Crystal	Space group	System	Theory	Result	experimental value
BaSnO2	Pmmn	on the lattice of SrSnO2	r2SCAN	theoretical lowest direct band-gap energy E_dir 1.466 eV	-
orthorhombic In3AlAs4	#38	on the lattice of In3AlP4	revPBE0	theoretical lowest direct band-gap energy E_dir 2.239 eV	-
In2GaAl2N5	R3m	+2% uniaxial strain along [1-100], other dimensions held	HSE06	theoretical lowest direct band-gap energy E_dir 1.851 eV	-
TlInZnSiTe4	I222	-	HISS	theoretical lowest direct band-gap energy E_dir 0.685 eV	-
cubic Rb2LiScCl6	#225	-	evGW0@r²SCAN	theoretical lowest direct band-gap energy E_dir 7.948 eV	-
CaZnF4	I41/a	-	HSE06	theoretical lowest direct band-gap energy E_dir 7.757 eV	-
trigonal HfZrPtSe6	#156	+1% biaxial strain in the (0001) plane, other dimensions held	optPBE-vdW	theoretical lowest direct band-gap energy E_dir 0.875 eV	-
trigonal mercury(II) oxide	#154	+3% biaxial strain in the (11-20) plane	r²SCAN+rVV10	theoretical lowest direct band-gap energy E_dir 1.821 eV	-
1T-HfSe2	P-3m1	+3% shear strain between [1-100] and [0001]	HSE06+D3	theoretical lowest direct band-gap energy E_dir 2.213 eV; E(ε) − E(0) 0.424 meV per atom; shear stress 0.167 GPa	unstrained HfSe2 (1T, P-3m1): smallest direct gap = 2.02 eV (reflectivity)
monoclinic TaNbO2Br4I2	#8	+1.6% uniaxial strain along [001]	HSE06+D3(BJ)	theoretical lowest direct band-gap energy E_dir 1.825 eV	-
cubic rubidium hexafluoronickelate(IV)	#225	-	r2SCAN	theoretical lowest direct band-gap energy E_dir 2.462 eV	-
orthorhombic B4P2AsSb	#25	at 5 GPa	PBEsol	theoretical lowest direct band-gap energy E_dir 0.705 eV	-
monoclinic Ag3AlGa2O6	#12	+1% uniaxial strain along [001]	LDA	theoretical lowest direct band-gap energy E_dir 1.054 eV	-
trigonal Ga8P7As	#156	-	rMS-RPBEl	theoretical lowest direct band-gap energy E_dir 1.312 eV	-
LuBiO3	R-3	at 6 GPa	TASK	theoretical lowest direct band-gap energy E_dir 3.675 eV	-
orthorhombic InGaS2Se	#36	-1.5% uniaxial strain along [010]	evGW@r²SCAN	theoretical lowest direct band-gap energy E_dir 2.881 eV	-
orthorhombic Al4PAs3	#25	-1.5% uniaxial strain along [001]	evGW@r²SCAN	theoretical lowest direct band-gap energy E_dir 2.156 eV	-
orthorhombic Al3GaP2As2	#38	+1.6% uniaxial strain along [100], other dimensions held	r2SCAN	theoretical lowest direct band-gap energy E_dir 1.666 eV	-
scheelite-type lead(II) molybdate	-	at 6 GPa	LDA	theoretical lowest direct band-gap energy E_dir 2.463 eV	-
monoclinic zinc metavanadate	#5	-0.75% biaxial strain in the (100) plane	optB86b-vdW	theoretical lowest direct band-gap energy E_dir 2.598 eV	unstrained ZnV2O6 (C2/m): smallest direct gap = 2.6 eV (powder, diffuse reflectance)
Cu2MgTiS2Se2	Fmm2	-	LDA+U	theoretical lowest direct band-gap energy E_dir 1.036 eV	-
tetragonal Pb5SSe2Te2	#107	-	HSE06	theoretical lowest direct band-gap energy E_dir 0.938 eV	-
orthorhombic MgCd2S3	#71	+3% shear strain between [010] and [001]	revTPSS	theoretical lowest direct band-gap energy E_dir 0.944 eV	-
ferroelectric LiTaO3	R3c	+3% uniaxial strain along [0001], other dimensions held	HSE06	theoretical lowest direct band-gap energy E_dir 4.831 eV	unstrained LiTaO3 (R3c): smallest direct gap = 4.9 eV (298 K)